DFT results

ordered CdS0.25Se0.5Te0.25 (Amm2, #38), pressurized to 2 GPa by hybrid DFT (HSE06) -> volume per atom 28.5 Å³ per atom
La2Cd2Ge (Cmcm, #63), uniaxial strain ε = -0.75% along [100] by MACE-MPA-0 (machine-learned potential) -> volume per atom 28.4 Å³ per atom
AgCNS (C2/c, #15), uniaxial strain ε = +3% along [100] by DFT (r2SCAN) -> volume per atom 17.9 Å³ per atom [expt.: unstrained AgCNS (C2/c): volume 18.00 Å³/atom (293 K, diffraction)]
BaFePtP2 (F222, #22), uniaxial strain ε = -3% along [110] by DFT (PBEsol) -> volume per atom 18.5 Å³ per atom
C14H24N2NiO15P4 (C2/c, #15), +2% (001) biaxial strain by rVV10 -> volume per atom 9.6 Å³ per atom [expt.: unstrained C14H24N2NiO15P4 (C2/c): volume 9.56 Å³/atom (293 K, diffraction)]
SiS2 (P6322) by rVV10 -> volume per atom 28.5 Å³ per atom [expt.: SiS2 (I-42d): volume 21.34 Å³/atom (diffraction)]
CuAlOTe (P4/nmm) by DFT (r2SCAN) -> volume per atom 15.5 Å³ per atom
Nb4CdC2As (P-6m2, #187) by BEEF-vdW -> volume per atom 15.3 Å³ per atom
C16H8N2 (P-1, #2), pressurized to 2 GPa by HSE06+D3(BJ) -> volume per atom 9.1 Å³ per atom [expt.: C16H8N2 (P-1) at ambient pressure: volume 10.38 Å³/atom (103 K, diffraction)]
δ-molybdenum mononitride (P6_3mc, #186), pressurized to 5 GPa by DFT (r2SCAN) -> volume per atom 9.9 Å³ per atom [expt.: MoN (P63mc) at ambient pressure: volume 10.01 Å³/atom (diffraction)]
Cu8Sn (I4/mmm, #139) by DFT-LDA -> volume per atom 11.9 Å³ per atom
NbMoIr6 (P-6m2, #187) by DFT (r2SCAN) -> volume per atom 14.7 Å³ per atom
TaNb3AsP3 (Cm), -4.5% biaxial strain in the (001) plane by DFT (PBEsol) -> volume per atom 15.1 Å³ per atom
C5H5ClIAs (P21/m), at 2 GPa by r²SCAN+D3(BJ) -> volume per atom 14.0 Å³ per atom
C26H8Br2F14N2O4 (P-1, #2), pressurized to 0.5 GPa by SevenNet-l3i5+D3(BJ) (machine-learned potential) -> volume per atom 11.1 Å³ per atom [expt.: C26H8Br2F14N2O4 (P-1) at ambient pressure: volume 11.57 Å³/atom (100 K, diffraction)]
CrFe5Pd (R3m, #160) by SevenNet-l3i5 (machine-learned potential) -> volume per atom 12.0 Å³ per atom
Ni3Sn-type Ni3In by mBEEF (remark: doubtful) -> volume per atom 12.7 Å³ per atom
anosovite-type tritantalum pentanitride, uniaxial strain ε = +3% along [001] by DFT (r2SCAN) -> volume per atom 13.0 Å³ per atom [expt.: unstrained Ta3N5 (Cmcm): volume 12.82 Å³/atom (diffraction)]
CrMn2Co (Fm-3m, #225), +0.8% (110) biaxial strain by MEAM (force field) -> volume per atom 11.9 Å³ per atom
MgCd3Zn2S6 (P3m1, #156), -3% (11-20) biaxial strain by DFT (PBEsol) -> volume per atom 22.0 Å³ per atom
C10H6B2F4N4 (C2/m, #12), pressurized to 4 GPa by r²SCAN+rVV10 -> volume per atom 8.8 Å³ per atom [expt.: C10H6B2F4N4 (C2/m) at ambient pressure: volume 10.73 Å³/atom (150 K, diffraction)]
antiperovskite Sr3SnO (Pm-3m, #221) by MACE-MPA-0 (machine-learned potential) -> volume per atom 27.5 Å³ per atom
La6Co2Pd (P-31m, #162) by SOGGA -> volume per atom 29.5 Å³ per atom
Cu4CrTe3Se (Cm) by DFT (PBEsol) -> volume per atom 21.5 Å³ per atom
HfRh4Ag2Si (P4/mmm) by HSEsol+SOC -> volume per atom 14.5 Å³ per atom
plumbic oxide (Pnma, #62), -1.5% (010) biaxial strain by DFT (PBEsol) -> volume per atom 13.2 Å³ per atom [expt.: unstrained PbO2 (P42/mnm): volume 13.88 Å³/atom (diffraction)]
HfPd2O6 (P-31m, #162) by MS2 -> volume per atom 11.1 Å³ per atom
AuInGeSe4 (I-4) by DFT (PBEsol) -> volume per atom 25.2 Å³ per atom
TiPo (P6_3/mmc, #194) by DFT-LDA -> volume per atom 22.4 Å³ per atom [expt.: volume 22.66 Å³/atom (diffraction)]
La2Ru2CPb2 (C2/m, #12) by DFT (r2SCAN) -> volume per atom 23.1 Å³ per atom
Bi2GeO5 (Cmc2_1, #36), -2% (100) biaxial strain by PET-OMAD-S (machine-learned potential) -> volume per atom 14.1 Å³ per atom [expt.: unstrained Bi2GeO5 (Cmc21): volume 14.46 Å³/atom (diffraction)]
Ag2ZnS2 (P2_1/c, #14) by vdW-DF -> volume per atom 21.4 Å³ per atom